* GeMg4O5 (space group I4/mmm, tetragonal), P = 20 GPa: DFT (PBEsol) mean atomic volume 9.2 Å3/atom
* SbAs3Se6 (space group P21/m, monoclinic), uniaxial strain ∥ [100]: +0.8%: rev-vdW-DF2 mean atomic volume 25.3 Å3/atom
* Si2C3 (space group Imm2, orthorhombic), P = 2 GPa: GFN1-xTB (tight binding) mean atomic volume 10.3 Å3/atom
* CsPbBr3 (space group Cmcm, orthorhombic), uniaxial strain ∥ [100]: -2%: PET-OMat-S (machine-learned potential) mean atomic volume 40.4 Å3/atom [lab value: unstrained CsPbBr3 (Pnma): volume 39.66 Å³/atom (293 K, diffraction)]
* AsSbSTe2 (space group Cm, monoclinic): vdW-DF-C09 mean atomic volume 27.2 Å3/atom
* Hf3ZrSb2As2 (space group P-3m1, trigonal), P-3m1 atomic arrangement with 20% mixed pairs: DFT (PBEsol) mean atomic volume 21.3 Å3/atom
* Hf3TiFe8 (space group R3m, rhombohedral): DFT (r2SCAN) (remark: doubtful) mean atomic volume 14.2 Å3/atom
* Pt3ZrO (space group Pm-3m, cubic): DFT (r2SCAN) mean atomic volume 15.8 Å3/atom
* KGaSiS4 (space group I-4), I-4 order with 100% unlike pairs: DFT (r2SCAN) mean atomic volume 24.9 Å3/atom
* CrPd9Ag2 (space group P4/mmm), no spin: DFT (PBEsol) mean atomic volume 14.6 Å3/atom
* InGa3PSb3 (space group Amm2): rSCAN mean atomic volume 28.0 Å3/atom
* MgCoAu2B (space group P4/mmm, tetragonal): DFT (r2SCAN) mean atomic volume 14.8 Å3/atom